First-principles data

compound; space group; case; theory; remark; highest zone-center phonon frequency [cm-1]; experiment
VNi2Si3; P-4m2; -; PBEsol; without LO-TO splitting; 379; -
In4BiSb3; I4mm; at 1.5 GPa; PBEsol; without LO-TO splitting; 144; -
SiGe; Amm2; +3% shear strain between [100] and [001]; Tersoff (force field); without LO-TO splitting; 502; Si0.5Ge0.5 (diamond-type random alloy, Fd-3m): highest zone-centre phonon = 490 cm⁻¹ (film, 300 K, Raman scattering)
Ag2Al2STeSe2; C2; -; PBEsol; without LO-TO splitting; 405; -
CsNaLiAs; R3m; -; PET-OMAD-S+D3(BJ) (machine-learned potential); without LO-TO splitting; 337; -
InGa3P2Sb2; P3m1; +1.5% biaxial strain in the (0001) plane; r2SCAN; without LO-TO splitting; 344; -
LaPt4Al3; R-3m; -; PBEsol; without LO-TO splitting; 356; -
BaCo2Ge2; I4/mmm; -; HSE06; without LO-TO splitting; 313; -
TiFe; Cmmm; -; PBEsol; without LO-TO splitting; 318; -
Sr2Cu2MgO2Se2; I4/mmm; -; r2SCAN; without LO-TO splitting; 549; -
AgCuPS4; I-4; -; PBEsol; without LO-TO splitting; 527; -
Ti3N2; R-3m; on the lattice of Hf3N2; PBEsol; without LO-TO splitting; 468; -